Computed values

HfNiGe (Pnma, No. 62), (100) face, film thickness 9.7 Å / DFT-HSE06 / density of electronic states g(E) within roughly 0.2 eV on either side of the Fermi level 0.315 states/eV per atom
Fe3Co3Ni (R3m, No. 160), (11-20) face, film thickness 3.7 Å / DFT-PBEsol / calculated band gap Eg 0.00 eV
Ag2CdSiS4 (Pmn2_1, No. 31), substitutional Ni impurity at the Cd site (Ni_Cd), 1 out of 4 / DFT-r2SCAN (remark: doubtful) / calculated widest DOS gap near the Fermi level EF 0.846 eV; vs observed: undoped Ag2CdSiS4 (Pmn21): band gap 2.56 eV (powder, diffuse reflectance)
HgGaSbTe (R3m), (11-20) surface, 11.1 Å film / N12-SX / electron affinity χ 3.70 eV
Hg3Zn2Te5 (Cm, No. 8) / DFT-r2SCAN / cell length a 7.817 Å / b-axis length 4.514 Å / cell parameter along the c axis 18.67 Å
YNbAsO (P4/nmm, No. 129), (100) face, film thickness 7.9 Å / SevenNet-0 (machine-learned potential) / surface formation energy 1.05 J m-2
KMgH9C2O10 (P-1, No. 2), neutral H interstitial (H_i), 46-atom supercell, referenced to the pure elements / DFT-PBEsol / E_form 2.53 eV
Ti3CAs (Cmcm, No. 63) / DFT-r2SCAN / cell volume per atom 13.7 Å^3/atom